Calculations on Pt2 S2 Se4 Ta1 (P3m1) with r²SCAN+rVV10 yield a theoretical band gap of 0.00 eV.
With DFT-r2SCAN, we obtain for Fe1 Ir7 (Fm-3m) (pressure: 5 GPa) (remark: not the ground state) a lowest optical phonon frequency at Γ (imaginary shown as negative) of 92.31 cm-1.
Experimentally, SrY2O4 (Pnma) has a volume of 14.58 Å³/atom (diffraction). With DFT-r2SCAN, we obtain for CaFe2O4-type SrY2O4 a mean atomic volume of 14.6 Å³/atom.
Experiment gives unstrained ZrC (Fm-3m) a zone-centre TO phonon of 13 THz (zone-centre optical mode, TO and LO not distinguished). With DFT-HSE06, we obtain for cubic ZrC (+1.5% isotropic strain within the (110) plane) (remark: without LO-TO splitting) a maximum zone-center phonon frequency (no LO-TO splitting) of 411 cm-1.
With DFT-PBEsol, we obtain for N2 Ta1 W1 (P-6) a formation energy per atom of -0.81 eV per atom.
Calculations on La1 Si1 Zn1 (P-6m2) (+3% isotropic strain within the (0001) plane) with DFT-HSE06 yield a lowest optical phonon frequency at Γ (imaginary shown as negative) of 109.2 cm-1.
In the lab, Ru1 Ta1 (P4/mmm) shows a volume of 15.96 Å³/atom (diffraction). With DFT-HSE06, we obtain for Ru1 Ta1 (Cmmm) a mean atomic volume of 15.6 Å³/atom.
With HSE12s+SOC, we obtain for As2 Ba1 Be1 Sr1 (Cmc21) a mean atomic volume of 28.9 Å³/atom.
In the lab, Te (P3121) shows a C44 of 32.7 GPa (single crystal), a Poisson's ratio of 0.33 (hexagonal), a longitudinal speed of sound of 2610 m/s, or 2.61 km/s (hexagonal, 293 K), a transverse speed of sound of 1.41 km/s (polycrystal, 98% dense, ultrasonic pulse-echo) and a Debye temperature of 153 K (trigonal). With PET-OMAD-S (machine-learned potential), we obtain for Te (P3121) an elastic constant C44 of 45.63 GPa, an isotropic Poisson ratio (VRH) of 0.187, a longitudinal wave velocity of the polycrystalline aggregate of 3.207 km s⁻¹, a transverse wave speed c_T in a polycrystalline solid of 1.990 km s⁻¹ and a Debye temperature Θ_D from the average sound velocity of 206.1 K.
With AM05, we obtain for Ag3 Mg2 Nb1 (P4/mmm) a theoretical band gap of 0.00 eV.
Calculations on HfTa2Mo3C6 (P4/mmm) with r²SCAN+D3(BJ)-ATM yield a density of states N(E) averaged over approximately E_F ± 0.4 eV of 0.434 states/eV per atom.
Calculations on KLa2NbO6 (C2/m) (+3% biaxial strain in the (010) plane, other dimensions held) with DFT-r2SCAN yield a strain energy of 18.10 meV/atom and an average in-plane stress (σ_xx + σ_yy)/2 (tensile > 0) of 5.470 GPa.
With DFT-PBEsol, we obtain for Cu1 Zn2 Zr3 (P4mm) a formation energy per atom of -0.17 eV per atom.
Calculations on Ta2WTiC2 (Pm) with DFT-r2SCAN yield a density of states N(E) averaged over approximately E_F ± 0.2 eV of 0.267 states/eV per atom, a ħω_p (directional average) of 2.634 eV and a ρ_0λ averaged over transport directions of 27.65 10⁻¹⁶ Ω m².
With SevenNet-l3i5 (machine-learned potential), we obtain for Al6 O12 Te1 (R-3) a bulk modulus B_0 of 199 GPa.
Calculations on Na2SnGeCl6 (R3) (-0.5% uniaxial strain along [1-100]) with PBEsol0 yield a theoretical minimum direct band gap of 5.354 eV.
Calculations on Zr2N (P-3m1) with HSEsol yield a lowest optical phonon frequency at Γ (imaginary shown as negative) of 162.6 cm-1.
With DFT-PBEsol, we obtain for ordered BaTeSe0.5S1.5 (Fmm2) a density of states N(E) averaged over approximately E_F ± 0.4 eV of 0.181 states/eV per atom and a frequency of the highest optical mode at Γ in the computed cell of 238.0 cm-1.
Calculations on Bi1 Br1 Te1 (P21/m) with HSE06+D3 yield a lowest optical phonon frequency at Γ (imaginary shown as negative) of 31.34 cm-1.
Experiment gives In2Te5 (phase not stated) a formation enthalpy of -175.3 kJ/mol (298.15 K). Calculations on In2Te5 (C2/m) with r²SCAN+D3(BJ) yield a formation energy per atom of -0.31 eV per atom.
Calculations on ordered In0.25Al0.75N (Amm2) (uniaxial [100] strain of -0.8%) with WC yield a theoretical minimum direct band gap of 2.063 eV.
With DFT-PBEsol, we obtain for Bi1 Ca1 Li1 (I4/mmm) a mean atomic volume of 26.9 Å³/atom.
With DFT-HSE06, we obtain for B2 F8 Ta1 (C2/m) (remark: doubtful: a missing or small moment may come from starting with too little spin, or none) a density of states N(E) averaged over approximately E_F ± 0.4 eV of 0.254 states/eV per atom.
With DFT-PBEsol, we obtain for ordered PbS0.25Se0.5Te0.25 (Pmm2) a formation energy per atom of -0.47 eV per atom.